crystal & symmetry & case & theory & remark & highest Γ-point phonon frequency [cm-1] & lab value \\
\hline
Ba2Ca2IBr7 & Cm & - & HSE06+D3(BJ) & without LO-TO splitting & 210 & - \\
chalcopyrite CuAlS2 & I-42d & +1.5% biaxial strain in the (110) plane & HSE06 hybrid DFT & without LO-TO splitting & 433 & unstrained CuAlS2 (I-42d): highest zone-centre phonon = 446 cm⁻¹ (single crystal, 300 K, Raman scattering) \\
Zr2Al & I4/mcm & - & HISS & without LO-TO splitting & 377 & - \\
titanium nitride bromide & R3̄m & - & rVV10 & without LO-TO splitting & 592 & - \\